Ba2Fe2OS2F2 [I4/mmm] by PET-OMat-S (machine-learned potential) => cell volume per atom 19 Å³/atom [experimental value: volume = 18.03 Å³/atom (diffraction)]